Simulation summary

crystal; space group; case; method; result; measured
B2 IrAl; Pm-3m, cubic; -; GGA-PBEsol; "ν (Hill average) 0.322; polycrystalline longitudinal sound velocity 5.306 km/s; aggregate shear-wave velocity VS 2.717 km/s; Debye characteristic temperature from elastic data 381.7 K"; -
rocksalt LiH; -; -; GGA-PBEsol; "ν (Hill average) 0.069; polycrystalline longitudinal sound velocity 10.75 km/s; aggregate shear-wave velocity VS 7.314 km/s; Debye characteristic temperature from elastic data 1193 K"; Poisson's ratio 0.089 (polycrystal, 298 K, 7Li isotope, Voigt average of single-crystal constants, ultrasound), longitudinal speed of sound 10.67 km/s (polycrystal, 298 K, 6Li isotope, ultrasound), transverse speed of sound 6.83 km/s (polycrystal, 298 K, 7Li isotope, Voigt average of single-crystal constants, ultrasound), Debye temperature 953 K (0 to 300 K, calorimetric, 7LiH, average over temperature range)
ScAl3; Pm-3m, cubic; using the RhAl3 cell parameters; PW91; "ν (Hill average) 0.219; polycrystalline longitudinal sound velocity 9.312 km/s; aggregate shear-wave velocity VS 5.584 km/s; Debye characteristic temperature from elastic data 752.0 K"; unstrained ScAl3 (L1_2, Pm-3m): Poisson's ratio 0.22 (298 K)
rock-salt CaSe; Fm-3m; -; GGA-PBEsol; "ν (Hill average) 0.227; polycrystalline longitudinal sound velocity 5.022 km/s; aggregate shear-wave velocity VS 2.984 km/s; Debye characteristic temperature from elastic data 335.3 K"; -
cubic diamond (C); -; -; LDA; "ν (Hill average) 0.078; polycrystalline longitudinal sound velocity 18.12 km/s; aggregate shear-wave velocity VS 12.26 km/s; Debye characteristic temperature from elastic data 2254 K"; Poisson's ratio 0.069 (isotropic average of measured elastic constants), longitudinal speed of sound 18000 m/s (diamond), transverse speed of sound 12.8 km/s (diamond), Debye temperature 2230 K (diamond, limit as T approaches 0 K)
KCaF3; Pm-3m; -; GGA-PBEsol; "ν (Hill average) 0.285; polycrystalline longitudinal sound velocity 5.813 km/s; aggregate shear-wave velocity VS 3.187 km/s; Debye characteristic temperature from elastic data 410.0 K"; -
cubic Li3Sb; -; under uniaxial strain of +0.8% in the [110] direction; GGA-PBEsol; "ν (Hill average) 0.178; polycrystalline longitudinal sound velocity 4.499 km/s; aggregate shear-wave velocity VS 2.817 km/s; Debye characteristic temperature from elastic data 358.2 K"; -
NaCl-type LiBr; -; at a pressure of 15 GPa; GGA-PBEsol; "ν (Hill average) 0.273; polycrystalline longitudinal sound velocity 5.550 km/s; aggregate shear-wave velocity VS 3.100 km/s; Debye characteristic temperature from elastic data 416.9 K"; "LiBr (NaCl structure, Fm-3m) at ambient pressure: Poisson's ratio 0.255 (polycrystal, 298 K, Voigt-Reuss-Hill average of single-crystal constants, from single-crystal elastic constants), Debye temperature 274 K (0 K, from elastic constants, low-temperature limit); LiBr (rock salt, Fm-3m) at ambient pressure: longitudinal speed of sound 3.613 km/s (300 K, Hill average of single-crystal elastic constants, ultrasonic pulse), transverse speed of sound 2.059 km/s (300 K, Hill average of single-crystal elastic constants, ultrasonic pulse)"
LiF; Fm-3m; at 20 GPa; GGA-PBE; "ν (Hill average) 0.255; polycrystalline longitudinal sound velocity 9.052 km/s; aggregate shear-wave velocity VS 5.194 km/s; Debye characteristic temperature from elastic data 902.4 K"; "LiF (Fm-3m) at ambient pressure: transverse speed of sound 4.29 km/s (298 K), Debye temperature 732 K (measured at about half the Debye temperature); LiF (NaCl structure, Fm-3m) at ambient pressure: longitudinal speed of sound 7.149 km/s (polycrystal, derived from elastic constants and density, VRH average); LiF (rock salt, Fm-3m) at ambient pressure: Poisson's ratio 0.216 (295 K, adiabatic, Hill average from single-crystal constants, ultrasonic pulse)"
K2Te; Fm-3m, cubic; -; GGA-PBEsol; "ν (Hill average) 0.290; polycrystalline longitudinal sound velocity 3.027 km/s; aggregate shear-wave velocity VS 1.646 km/s; Debye characteristic temperature from elastic data 154.5 K"; -
rocksalt RbF; -; -; GGA-PBE; "ν (Hill average) 0.273; polycrystalline longitudinal sound velocity 3.390 km/s; aggregate shear-wave velocity VS 1.894 km/s; Debye characteristic temperature from elastic data 218.6 K"; Poisson's ratio 0.299 (NaCl structure, polycrystal, 298 K, Voigt-Reuss-Hill average of single-crystal constants, from single-crystal elastic constants), longitudinal speed of sound 3.416 km/s (rock salt, 295 K, Hill average of single-crystal constants, ultrasonic pulse), transverse speed of sound 1.82 km/s (rock salt, polycrystal), Debye temperature 222 K (rocksalt, from elastic constants, zero-temperature value from experimental elastic constants)
ordered Sc0.5In0.5N; R-3m, rhombohedral; strained +1.8% in shear between [0001] and [1-100]; GGA-PBEsol; "ν (Hill average) 0.264; polycrystalline longitudinal sound velocity 7.210 km/s; aggregate shear-wave velocity VS 4.084 km/s; Debye characteristic temperature from elastic data 593.6 K"; -
B2 CoAl; -; -; GGA-PBEsol; "ν (Hill average) 0.246; polycrystalline longitudinal sound velocity 7.459 km/s; aggregate shear-wave velocity VS 4.330 km/s; Debye characteristic temperature from elastic data 638.5 K"; Debye temperature 630 K (calorimetric, adiabatic low-temperature calorimetry)
L12 Ni3Ge; Pm-3m; -; GGA-PBEsol; "ν (Hill average) 0.303; polycrystalline longitudinal sound velocity 6.084 km/s; aggregate shear-wave velocity VS 3.234 km/s; Debye characteristic temperature from elastic data 484.4 K"; -
rock-salt PbSe; Fm-3m; -; GGA-PBEsol; "ν (Hill average) 0.263; polycrystalline longitudinal sound velocity 3.357 km/s; aggregate shear-wave velocity VS 1.903 km/s; Debye characteristic temperature from elastic data 206.5 K"; Poisson's ratio 0.28, longitudinal speed of sound 3220 m/s, or 3.22 km/s (NaCl type), transverse speed of sound 1750 m/s (300 K, ultrasonic pulse-echo), Debye temperature 141 K (rock-salt)
rocksalt KBr; -; -; GGA-PBEsol; "ν (Hill average) 0.276; polycrystalline longitudinal sound velocity 3.065 km/s; aggregate shear-wave velocity VS 1.704 km/s; Debye characteristic temperature from elastic data 172.3 K"; Poisson's ratio 0.283 (298.15 K), longitudinal speed of sound 3.08 km/s (at 298 K), transverse speed of sound 1.695 km/s (isotropic speed), Debye temperature 174 K (cubic)
GaAs; -; at a pressure of 2 GPa; GGA-PBEsol; "ν (Hill average) 0.264; polycrystalline longitudinal sound velocity 5.027 km/s; aggregate shear-wave velocity VS 2.845 km/s; Debye characteristic temperature from elastic data 335.7 K"; GaAs (F-43m) at ambient pressure: Poisson's ratio 0.244 (isotropic average of measured elastic constants), longitudinal speed of sound 5.09 km/s (298 K), transverse speed of sound 3.35 km/s (single crystal, 300 K, piezoelectrically active shear mode), Debye temperature 350 K
LaPb3; Pm-3m, cubic; at a pressure of 8 GPa; GGA-PBEsol; "ν (Hill average) 0.316; polycrystalline longitudinal sound velocity 3.413 km/s; aggregate shear-wave velocity VS 1.771 km/s; Debye characteristic temperature from elastic data 199.2 K"; -
altaite (PbTe); -; -; GGA-PBEsol; "ν (Hill average) 0.249; polycrystalline longitudinal sound velocity 3.124 km/s; aggregate shear-wave velocity VS 1.806 km/s; Debye characteristic temperature from elastic data 185.3 K"; Poisson's ratio 0.28 (300 K, from measured sound speeds, ultrasonic pulse-echo), longitudinal speed of sound 2910 m/s (300 K, ultrasonic pulse-echo), transverse speed of sound 1610 m/s (300 K, ultrasonic pulse-echo), Debye temperature 125 K (cubic, single crystal)
Si; -; -; GGA-PBEsol; "ν (Hill average) 0.230; Vickers hardness (empirical model) 9.304 GPa; polycrystalline longitudinal sound velocity 8.701 km/s; aggregate shear-wave velocity VS 5.150 km/s; Debye characteristic temperature from elastic data 624.9 K"; Poisson's ratio 0.223 (isotropic average of measured elastic constants), Knoop hardness 11.28 GPa (cubic, 298 K), longitudinal speed of sound 8.95 km/s (298 K, isotropic average from elastic moduli), transverse speed of sound 5845 m/s (diamond, 298 K), Debye temperature 640 K (diamond, 300 K)
WNbMo2; P2/m, monoclinic; -; r²SCAN; "ν (Hill average) 0.307; polycrystalline longitudinal sound velocity 5.853 km/s; aggregate shear-wave velocity VS 3.087 km/s; Debye characteristic temperature from elastic data 406.0 K"; -
γ-MgAgSb; -; at a pressure of 6 GPa; GGA-PBEsol; "ν (Hill average) 0.375; polycrystalline longitudinal sound velocity 4.396 km/s; aggregate shear-wave velocity VS 1.967 km/s; Debye characteristic temperature from elastic data 239.7 K; mean Fermi velocity ⟨vF⟩ 7.606 10⁵ m/s"; "MgAgSb (I-4c2) at ambient pressure: transverse speed of sound 1.715 km/s; MgAgSb (phase not stated) at ambient pressure: longitudinal speed of sound 3708 m/s (polycrystal)"
cubic HgTe; F-43m, cubic; -; GGA-PBEsol; "ν (Hill average) 0.349; polycrystalline longitudinal sound velocity 2.780 km/s; aggregate shear-wave velocity VS 1.337 km/s; Debye characteristic temperature from elastic data 137.4 K"; Poisson's ratio 0.35 (290 K, Hill average from single-crystal stiffnesses), longitudinal speed of sound 2.76 km/s (298 K), Debye temperature 144 K (sphalerite, 0 K)
fcc Ca; Fm-3m, cubic; at a pressure of 6 GPa; GGA-PBEsol; ν (Hill average) 0.363; Ca (Fm-3m) at ambient pressure: Poisson's ratio 0.31 (348 K)
ZnSe; -; at a pressure of 1 GPa; GGA-PBEsol; "ν (Hill average) 0.321; polycrystalline longitudinal sound velocity 4.466 km/s; aggregate shear-wave velocity VS 2.294 km/s; Debye characteristic temperature from elastic data 273.1 K"; "ZnSe (F-43m) at ambient pressure: Poisson's ratio 0.28 (polycrystal, CVD), longitudinal speed of sound 4.27 km/s (298 K), transverse speed of sound 2.46 km/s; ZnSe (cubic, F-43m) at ambient pressure: Debye temperature 270 K (single crystal)"
rock-salt BaTe; Fm-3m; -; rev-vdW-DF2; "ν (Hill average) 0.257; polycrystalline longitudinal sound velocity 3.271 km/s; aggregate shear-wave velocity VS 1.872 km/s; Debye characteristic temperature from elastic data 175.9 K"; -
cubic perovskite RbMgF3; -; -; PET-OMAD-S (machine-learned potential); "ν (Hill average) 0.244; polycrystalline longitudinal sound velocity 5.625 km/s; aggregate shear-wave velocity VS 3.275 km/s; Debye characteristic temperature from elastic data 455.5 K"; -
B1 ZnO; -; -; GGA-PBEsol; "ν (Hill average) 0.336; polycrystalline longitudinal sound velocity 6.367 km/s; aggregate shear-wave velocity VS 3.167 km/s; Debye characteristic temperature from elastic data 495.1 K"; "ZnO (P63mc): longitudinal speed of sound 6.4 km/s (300 K), Debye temperature 416 K; ZnO (wurtzite, P63mc): Poisson's ratio 0.356 (single crystal, average computed from measured stiffnesses), transverse speed of sound 2945 m/s, or 2.945 km/s"
RhAl3; Pm-3m, cubic; -; PW91; "ν (Hill average) 0.360; polycrystalline longitudinal sound velocity 6.021 km/s; aggregate shear-wave velocity VS 2.814 km/s; Debye characteristic temperature from elastic data 385.7 K"; -
InB3N4; P-43m, cubic; -; GGA-PBEsol; "ν (Hill average) 0.271; Vickers hardness (empirical model) 22.69 GPa; polycrystalline longitudinal sound velocity 9.499 km/s; aggregate shear-wave velocity VS 5.326 km/s; Debye characteristic temperature from elastic data 883.7 K"; -
zincblende BeS; F-43m, cubic; -; PET-OMAD-S (machine-learned potential); "ν (Hill average) 0.224; polycrystalline longitudinal sound velocity 8.553 km/s; aggregate shear-wave velocity VS 5.099 km/s; Debye characteristic temperature from elastic data 694.5 K"; -
rock-salt CsF; Fm-3m; -; GGA-PBEsol; "ν (Hill average) 0.318; polycrystalline longitudinal sound velocity 2.883 km/s; aggregate shear-wave velocity VS 1.488 km/s; Debye characteristic temperature from elastic data 166.9 K"; Poisson's ratio 0.323 (NaCl structure, polycrystal, 298 K, Voigt-Reuss-Hill average of single-crystal constants, from single-crystal elastic constants), Debye temperature 245 K